triclinic Al16 Ba7 O32 Pd1 in P1 by r2SCAN0 → mean atomic volume 15 A^3/atom
monoclinic Ge1 N4 Si1 Zn2 (001) surface in P2₁ by HSE06, as a correction to r2SCAN+rVV10 → ionization energy I from DFT-HSE06 7.00 eV, electron affinity (EA) from the HSE06 hybrid functional 2.80 eV
tetragonal Ba5 Mn4 O21 Y8 in I4/m by r2SCAN+U → modulus of elasticity in shear 61 GPa, elastic modulus (E) 156 GPa
cubic Mo1 N16 Pa15 in Im3̄m by r2SCAN → magnetic moment 0.0 Bohr magnetons per atom
tetragonal Ba1 P2 Si1 in I4̄2d by r2SCAN → mean atomic volume 25 A^3/atom
monoclinic Cr1 Fe3 O16 V4 in P2/m, point defect v_{V} (q = 0) by r2SCAN+U → net moment change per monovacancy (ΔM_vac) 1 Bohr magnetons
orthorhombic Hf1 O6 Si2 in Ibam by r2SCAN → mass density 3.75 g/cm3, energy relative to competing phases 170 meV per atom, cohesive energy per atom 6.78 eV/atom
orthorhombic ordered Mg₀.₂Zn₀.₈O in Cmc2₁ by DD-RSH-CAM with spin-orbit coupling → calculated bandgap 4.6 eV [experiment: Mg0.2Zn0.8O (alloy, wurtzite, P63mc): optical gap 3.75 eV (film, 300 K, nominal composition, Mg fraction 0.1725 by EDX, Tauc plot of absorption)]
alpha′-Ga₂S₃ in Cc by r2SCAN+rVV10 → mass density 3.67 g/cm3, energy relative to competing phases -36 meV per atom, cohesive energy per atom 3.87 eV/atom [experiment: density 3.74 g/cm³ (α, monoclinic), cohesive energy 3.92 eV per atom (heats of formation)]
Sr3Ga2O6 in P1 by r2SCAN → magnetic moment 0.0 Bohr magnetons per atom
Ba2Cu2ThS5 in C2/m by HSE06 → calculated bandgap 1.7 eV [experiment: band gap 1.86 eV (single crystal, single-crystal optical measurement)]
tetragonal Mg1 Sc2 Th1 in P4/mmm by r2SCAN → mean atomic volume 26 A^3/atom
SmAgO2 in R-3m by r2SCAN → minimum swap energy ΔE_swap over pairs of unlike atoms 2.98 eV
CuCd2GaTe4 in I-4, (103) surface by r2SCAN → specific surface energy 0.4 J/m2
CuSe6Br2 in P-1 by r2SCAN → calculated E_g (direct) 0.62 eV
podlesnoite (BaCa₂(CO₃)₂F₂) by r2SCAN → mass density 3.63 g/cm3, energy relative to competing phases -1 meV per atom, cohesive energy per atom 5.96 eV/atom [experiment: density 3.6 g/cm³ (podlesnoite, calculated from X-ray cell)]